First-principles data

According to DFT-HSE06, the tetragonal CsCdAs(100) surface (space group P4/nmm) (13.8 Å thick) has a calculated band gap of 0.85 eV.

At the DFT-r2SCAN level, the orthorhombic Sc3Pt2Al(100) surface (space group Immm) (3.5 Å thick) shows a calculated band gap of 0.00 eV.

At the r2SCAN+SOC level, the tetragonal TaWSi4(110) surface (space group P4/mmm) (4.6 Å thick) shows a calculated band gap of 0.00 eV.

At the DFT-PBEsol level, a (010) slab of CrRh2 (film thickness ca. 14 Å, Miller–Bravais indices {10-10} in the hexagonal parent, Co substitution at the outermost Rh positions) (remark: doubtful) shows a calculated band gap of 0.00 eV.

At the DFT-HSE06 level, the tetragonal NaTlO2(101) surface (space group I4_1/amd) (4.3 Å thick) shows a calculated band gap of 2.65 eV.

At the DFT-HSE06 level, CoCuSn4 (space group R-3m) shows a calculated band gap of 0.00 eV.

According to DFT-HSE06, a (001) slab of MnAl2Ge (roughly 8 angstroms thick, using the ordered phase's crystallographic axes, outermost aluminum atoms replaced by indium) has a calculated band gap of 0.00 eV.

At the r2SCAN+SOC level, orthorhombic Sr2IrPtSn4 (space group Amm2) shows a calculated band gap of 0.00 eV.

According to PBEsol+DMFT, the (11-20) surface of Cr2HfVN4 (space group R3m) (6.0 Å film) has a calculated band gap of 0.00 eV.

At the DFT (LDA) level, the orthorhombic Ga3NAsSb(010) surface (space group Imm2) (5.9 Å thick) shows a calculated band gap of 0.00 eV.

At the HISS+SOC level, the (11-20) surface of In3GaAs4 (space group P3m1) (6.3 Å film) shows a calculated band gap of 1.68 eV. Experiment gives bulk In3GaAs4 (alloy, F-43m) a band gap of 0.57 eV (13 K, photoluminescence).

At the DFT-HSE06 level, the tetragonal HfTiMoPd(110) surface (space group P4mm) (6.8 Å thick) shows a calculated band gap of 0.00 eV.

According to MS-B86bl, the tetragonal Mg4GaSn5(101) surface (space group P4/mmm) (9.9 Å thick) has a calculated band gap of 0.00 eV.

According to r2SCAN+rVV10, the (101) surface of NbV4Mn5 (space group P4/mmm) (5.6 Å film) has a calculated band gap of 0.00 eV.

According to DFT-HSE06, the monoclinic Mg2PtAg3O6(100) surface (space group C2/m) (7.6 Å thick) has a calculated band gap of 0.00 eV.

At the DFT-HSE06 level, the (010) surface of CsBC2F8 (space group P21/m) (3.8 Å film) shows a calculated band gap of 7.10 eV.

At the r2SCANh level, chalcopyrite zinc germanium diarsenide shows a calculated band gap of 1.12 eV. As measured, ZnGeAs2 (I-42d) has a band gap of 1.15 eV.

According to DFT (LDA), rhombohedral SrGe2As2 (space group R-3m) has a calculated band gap of 0.00 eV.

According to PBEsol+DMFT, the orthorhombic Sc3Ru2Co(010) surface (space group Cmmm) (6.6 Å thick) has a calculated band gap of 0.00 eV.

At the HISS level, the cubic Sc2IrCo(110) surface (space group Fm-3m) (4.4 Å thick) shows a calculated band gap of 0.00 eV.

At the HSE12s level, BSi2P (space group I-42d) shows a calculated band gap of 0.90 eV.

According to DFT-HSE06, the monoclinic PdAg4Sn(110) surface (space group C2/m) (7.6 Å thick) has a calculated band gap of 0.00 eV.

At the DFT (LDA) level, the monoclinic Ga2NP(010) surface (space group Cm) (8.8 Å thick) shows a calculated band gap of 0.53 eV.

At the DFT-r2SCAN level, a (11-20)-oriented surface of trigonal cobalt monoaluminide (CoAl) (space group P3m1) (8.0 Å thick) shows a calculated band gap of 0.00 eV. Measurements on bulk CoAl (Pm-3m) find a band gap of 0 eV (metallic, no gap).

According to DFT-PBEsol, BaSrTi2O6 (space group R3m) has a calculated band gap of 2.14 eV. In the lab, Ba0.5Sr0.5TiO3 (alloy, Pm-3m) shows an optical gap of 3.2 eV (film, spin-coated at 8000 rpm on Si(100), annealed 850 C, reflectance Tauc plot).

At the DFT-HSE06 level, the trigonal HfPdNiAl(11-20) surface (space group P-3m1) (10.4 Å thick) shows a calculated band gap of 0.00 eV.

At the DFT-HSE06 level, orthorhombic MnPt4Zn3 (space group Pmmm) shows a calculated band gap of 0.00 eV.

According to DFT (LDA), tetragonal Ni5Cu (space group P4/mmm) has a calculated band gap of 0.00 eV.

At the HSE03 level, cubic TaRuCu4 (space group F-43m) shows a calculated band gap of 0.00 eV.

At the BEEF-vdW level, ZrTiS4 (space group P2/m) shows a calculated band gap of 0.47 eV.

According to DFT-HSE06, tetragonal ordered Rb0.5K0.5HI2 (space group I422) has a calculated band gap of 4.68 eV.

According to DFT-HSE06, the rhombohedral ordered In0.25Al0.75As0.5Sb0.5(11-20) surface (space group R3m) (8.5 Å thick) has a calculated band gap of 1.50 eV.